Q: What does mBEEF give for Ag3BiO4 [P1]?
A: The density of states within about 0.4 eV of the Fermi energy is 0.457 states/eV per atom.

Task: estimate the r2SCAN result for AlB₂N₂P [Imm2].
Answer: a-axis length 2.642 Å, b lattice parameter 9.976 Å, c lattice constant 4.099 Å, density 3.308 g/cc and average nearest-neighbor distance 1.726 Å

Task: estimate the r²SCAN+D3(BJ) result for C6H2Cl2O4 [P21/c].
Answer: a-axis length 7.547 Å, b lattice parameter 5.478 Å, c lattice constant 9.931 Å, density 2.042 g/cc, average nearest-neighbor distance 1.259 Å and β (conventional cell) 124.1 °
In experiments on it, a = 7.534 Å (single crystal, 100 K, single-crystal X-ray diffraction, on the paper's own axes).

Task: estimate the PBEsol result for B2 indium monotelluride.
Answer: E_f -0.09 eV atom⁻¹
Measurements on InTe (I4/mcm) find a formation enthalpy of -17.2 kcal/mol (298 K).

Q: What does SevenNet-l3i5+D3(BJ) (machine-learned potential) give for Ca6SO2Cl6 [P-31m]?
A: The E_f is -2.56 eV atom⁻¹.

Q: What does HSE06 give for SnBr₂ (stannous bromide) [P-3m1]?
A: The calculated E_g is 2.74 eV.
In experiments on SnBr2 (Pnma), the band gap is 3.5 eV (single crystal, 300 K, optical absorption).

Task: estimate the r2SCAN result for Zr₄IrZn₃ [Pmmm] (remark: doubtful: it relaxed to a cell whose proportions differ from the given one's by over 8%; without LO-TO splitting).
Answer: ω_max(Γ) 247 cm⁻¹

Q: What does r²SCAN+rVV10 give for Mo₄S₃SeTe₄ [P3m1] (biaxially strained by +1.5% in the (0001) plane)?
A: The mean atomic volume is 22.4 Å³ per atom.